According to DFT (PBEsol), Mg₂Rh (I4/mmm, No. 139) has an average linear CTE at 300 K from full quasi-harmonic PBEsol calculations of 12.7 10⁻⁶/K and a magnitude ratio of negative to positive mode contributions to the CTE at 300 K (PBEsol) of 8 %. At the the Wannier-Mott model (on r2SCAN's masses and permittivity) level, Ca₃(BO₃)As (R3̄c, No. 167) shows a Wannier-Mott exciton radius of 4.1 Å and an E_b (Wannier-Mott) of 0.376 eV. At the DD-r2SCANH with spin-orbit coupling level, LaTiTaO₆ (P312, No. 149) shows a calculated bandgap energy of 5.94 eV. According to HSE06 hybrid DFT, Na₂SrHgSb₂ (Pmc2₁, No. 26) has a calculated bandgap energy of 0.27 eV. According to HSE06 hybrid DFT, SnGeO3 (R-3) has a calculated E_g^dir of 4.14 eV, a calculated fundamental gap including spin–orbit effects of 3.69 eV, a density of 4.92 g cm⁻³ and an E_hull (compound itself excluded from the hull) of -27 meV per atom. At the HSE06 hybrid DFT level, Pb4Se3Cl2 (P-3m1) shows a calculated E_g^dir of 1.33 eV and a calculated fundamental gap including spin–orbit effects of 0.81 eV. According to r2SCAN meta-GGA, spinel cadmium indium selenide has a volume per atom of 26.7 Å³/atom. According to DFT (PBEsol), Zr₂CS (zirconium carbosulfide) (R3̄m, No. 166) has an electron-phonon resistivity at 300 K of 29.4 uOhm cm. When Zr2CS (211 MAX phase, hexagonal, P63/mmc) is measured, the resistivity is 176 μΩ cm (ceramic, 99.2% dense, 293.15 K, four-probe). According to DFT (PBE), Tc2FeGe (Fm-3m) has a net magnetization of 0.00 μB per atom. According to r2SCAN meta-GGA, BaNi₂ (P6/mmm, No. 191) has a density of 6.52 g cm⁻³, an atomisation energy per atom of 3.64 eV per atom and a Fermi-level density of states of 0.279 per eV per atom. According to r2SCAN meta-GGA, Ba₂ThMn₂As₄ (R3̄m, No. 166) has a largest atom-resolved magnetic moment of 4.11 μ_B, a μ_0M of 0.00 T and a lowest energy among non-FM spin configurations, referenced to FM of -250 meV per magnetic atom. At the a learned potential, on a structure that the potential relaxed and DFT didn't level, KB₂PO₆ (Cc, No. 9) shows an equilibrium volume V_0 from ML force field relaxation only (no DFT relaxation) of 13.67 Å³/atom, an energy of formation ΔE_f from a machine-learned interatomic potential at the geometry optimized with that potential rather than DFT of -2.628 eV per atom and a MLP-predicted formation energy with respect to competing phases for a structure relaxed by the MLP only, without DFT of 30 meV per atom.